Computed values

* monoclinic Au₂HgSnSSe₃ [Cm, No. 8]: DFT (r2SCAN) (remark: doubtful) mean electronic dielectric constant ε∞ 9.519, long-wavelength refractive index n∞ averaged over polarisation directions 3.085
* tetragonal ordered AlP₀.₄As₀.₆ [I-4m2, No. 119]: hybrid DFT (HSE06) theoretical minimum direct band gap 2.248 eV
* orthorhombic Mg₂SnO₄ [Cmc2₁, No. 36], at 5 GPa: hybrid DFT (HSE06) theoretical minimum direct band gap 4.751 eV
* 2H-MoTe₂, +1% uniaxial strain along [0001]: r2SCAN+rVV10 theoretical minimum direct band gap 1.097 eV [experiment: MoTe2 (P63/mmc): smallest direct gap 1.06 eV (roughly, as the A exciton's energy, at an unstated temperature, by spectroscopic ellipsometry, on exfoliated multilayer flakes)]
* tetragonal Rb₂RuClBr₅ [I4mm, No. 107]: mBEEF (remark: doubtful: the cell isn't fully relaxed) cell volume per atom 33 A^3/atom
* BaSb2O6 [P4/mmm], +2% biaxial strain in the (001) plane: DFT (r2SCAN) N(E) within ~0.2 eV of EF 0.221 states/eV per atom, strain energy per atom 11.57 meV per atom, mean in-plane normal stress in the tension-positive convention 6.333 GPa
* rhombohedral Sb₃Te₂ [R-3m, No. 166]: WC (remark: doubtful: it relaxed to a cell whose proportions differ from the given one's by over 8%) E_f -0.1 eV per atom
* tetragonal LiBaScSb₂ [I-4m2, No. 119]: hybrid DFT (HSE06) theoretical minimum direct band gap 1.116 eV, orientationally averaged effective hole mass (harmonic average) 0.405 m_e
* hexagonal CsZnP [P-6m2, No. 187]: DFT-PBEsol lowest zone-center optical phonon frequency (negative if imaginary) 68.87 cm^-1
* Sn2Si3C4Ge [P3m1]: DFT-PBEsol cell volume per atom 14 A^3/atom
* Sc2Sb [P4/nmm]: hybrid DFT (HSE06) E_f -0.9 eV per atom
* monoclinic SrGeTa₂O₈ [C2/m, No. 12]: PBEsol+U (remark: doubtful) CBM effective mass 1.85 m_e
* rhombohedral Zn₇S₃SeTe₃ [R3m, No. 160]: DFT-PBEsol lowest zone-center optical phonon frequency (negative if imaginary) 26.18 cm^-1
* tetragonal ZrAl₂Ga [I4/mmm, No. 139]: DFT (LDA) cell volume per atom 17 A^3/atom
* In2Al3PAs4 [I-4m2]: PET-MAD-S 1.6 (machine-learned potential) bulk modulus K 65 GPa
* trigonal Nb₅MoCN₅ [P3m1, No. 156]: DFT-PBEsol (remark: without LO-TO splitting) maximum zone-center phonon frequency (no LO-TO splitting) 688 cm^-1
* tetragonal V₂NiPd₅ [I4/mmm, No. 139]: DFT (LDA) (remark: doubtful: it includes the strain energy of another functional's geometry) E_f -0.2 eV per atom
* rhombohedral Cu₂Ge₂STe₃ [R3m, No. 160]: DFT-PBEsol E_f 0.0 eV per atom
* MgPt2Ga [P4/mmm]: DFT (r2SCAN) Debye temperature from elastic constants 308.2 K
* cubic Ti₃Rh [Fm-3m, No. 225]: RPA@PBEsol (remark: not the ground state; doubtful: it includes the strain energy of another functional's geometry) E_f -0.3 eV per atom
* 2H-WSe₂, +1.5% biaxial strain in the (0001) plane: r2SCAN+rVV10 theoretical electronic band gap 1.1 eV [experiment: unstrained WSe2 (P63/mmc): band gap 1.22 eV (indirect)]
* ZnAlSbTe [R3m], -1% uniaxial strain along [1-100]: DFT (r2SCAN) theoretical minimum direct band gap 1.591 eV
* NbV2 [Fd-3m]: PET-OMat-S (machine-learned potential) bulk modulus K 168 GPa
* InAlS3 [R3c], -3% uniaxial strain along [0001]: DFT-PBEsol cell volume per atom 19 A^3/atom
* tetragonal Ta₂V₅ [I4/mmm, No. 139], on the lattice of Ta2Nb5: DFT (r2SCAN) N(E) within ~0.2 eV of EF 1.856 states/eV per atom
* Si3Ge2Sn [I-4m2], +1.2% uniaxial strain along [001]: PET-OMat-S (machine-learned potential) cell volume per atom 24 A^3/atom
* tetragonal GdSeF [P4/nmm, No. 129], on the lattice of GdSF: DFT (r2SCAN) magnetization M 2.3 μB per atom
* trigonal GaAl₃AsBi₃ [P3m1, No. 156]: MACE-MPA-0 (machine-learned potential) lowest zone-center optical phonon frequency (negative if imaginary) 31.16 cm^-1
* CdCaTe2 [P4/mmm]: HISS Debye temperature from elastic constants 224.4 K
* RbCdP [P-6m2]: DFT (LDA) theoretical electronic band gap 0.0 eV
* CsRbIBr [Imm2]: vdW-DF-cx cell volume per atom 47 A^3/atom
* monoclinic BaSrAu₄Ag₂Zn₄ [C2/m, No. 12]: DFT-PBEsol N(E) within ~0.4 eV of EF 0.364 states/eV per atom